First-principles data

- CaMn2P2 (space group P-3m1), (11-20) surface, 3.7 Å film: DFT (r2SCAN) electron work function 3.40 eV
- Li2KAgF4 (space group I-4): DFT (LDA) (remark: doubtful: it relaxed to a cell whose proportions differ from the given one's by over 8%) cell volume per atom 12.2 Å³/atom
- CsTlClI (space group P4mm), (110) slab, 3.5 Å film: HSE06@PBE electron affinity 1.83 eV
- AgPS3 (space group C2/m): LAK calculated Eg 1.64 eV
- Ag2S (space group Cmcm): DFT (PBE) a 4.602 Å, unit-cell parameter b 7.419 Å, cell length c 7.956 Å, density 6.060 g/cm^3, mean nearest-neighbour distance 2.445 Å, shortest interatomic distance d_min 2.403 Å [experiment: Ag2S (α, monoclinic, P21/c): density 7.3 g/cm³]
- WMoSi4 (space group Cmmm), (100) slab, 4.5 Å film: DFT (LDA) surface energy σ 2.54 J m⁻²
- Sn2Si2GeC3 (space group R3m): DFT (r2SCAN) near-Fermi-level density of states (DOS, window half-width ≈ 0.4 eV) 0.230 states/eV per atom
- Zn2SnGeO6 (space group R3): HSE06@PBE calculated largest eigenvalue gap in the neighborhood of the Fermi level 3.910 eV, calculated ε(lowest unoccupied) − ε(highest occupied) 3.910 eV
- SnBiSbSe4 (space group R3m), sheet, 2 layers: rev-vdW-DF2 (remark: doubtful) electron affinity 5.26 eV
- Al2GeSiO7 (space group Cm): DFT (PBEsol) calculated Eg 3.67 eV
- La2NiS4 (space group I4/mmm), (100) slab, 4.7 Å film: DFT (PBE) surface energy σ 0.38 J m⁻²
- SrEuSi3Ge (space group Imm2): DFT (PBEsol) magnetic moment 1.13 μB per atom
- Rb2Bi3 (space group Fmmm), neutral Rb vacancy defect (10-fold site), 30-atom cell: DFT (PBE) near-Fermi-level density of states (DOS, window half-width ≈ 0.4 eV) 0.436 states/eV per atom
- MgSiO3 (space group C2/m), (001) slab, 22.2 Å film: DFT (PBE) mean nearest-neighbour distance 1.707 Å, height difference between the highest and lowest nuclei in the film 21.05 Å, shortest interatomic distance d_min 1.594 Å
- Se (space group C2): PBE+D3(BJ) cell volume per atom 24.4 Å³/atom [experiment: Se (P21/c): volume 29.25 Å³/atom (150 K, diffraction)]
- TaGe2 (space group P6222), (0001) surface, 11.2 Å film: DFT (PBE) electron work function 4.30 eV